According to GGA-PBE, MnPdCo2 (P4mm) (uniaxial strain ∥ [001]: +1.5%, transverse dimensions constant) has an average nearest-neighbour interatomic distance of 2.531 angstrom, a minimum first-shell distance around Co of 2.423 angstrom and a longest Co bond length in the first coordination shell of 2.969 angstrom. At the PBE+D3(BJ) level, TaNb2Se6 (C2/m) (under biaxial strain of -3% in the (001) plane) shows a longest Nb bond length in the first coordination shell of 2.633 angstrom and a perpendicular strain ε_⊥ along the (001) normal of 1.803 %. According to GGA-PBE, TaWMo2P4 (Cm) (+2% biaxial strain in the (100) plane) has a volume per atom of 15.4 Å³ per atom. At the GGA-PBE level, Tb5Co2Pb (I4/mcm) shows a unit-cell edge length a of 7.649 angstrom and a length of lattice vector c of 13.70 angstrom. At the HSE06@PBE level, CsHClF (Ima2) (under biaxial strain of -1% in the (010) plane) shows a calculated band gap of 6.66 eV. As measured, unstrained Si3N4 (Fd-3m) has a band gap of 4.85 eV (powder, soft X-ray emission and absorption). According to GGA-PBEsol, β-Si3N4 (P63/m) (+1.5% biaxial strain in the (0001) plane) has a calculated minimum direct band gap of 4.407 eV. According to LAK, Y2HfZrO7 (Cm) (remark: doubtful: it includes the strain energy of another functional's geometry) has a formation energy from the elements of -3.84 eV/atom. At the r²SCAN level, HfTi2TaSi4 (Pmmm) (under an applied pressure of 8 GPa) shows a longest Si bond length in the first coordination shell of 2.937 angstrom and a ΔV/V of -5.255 %.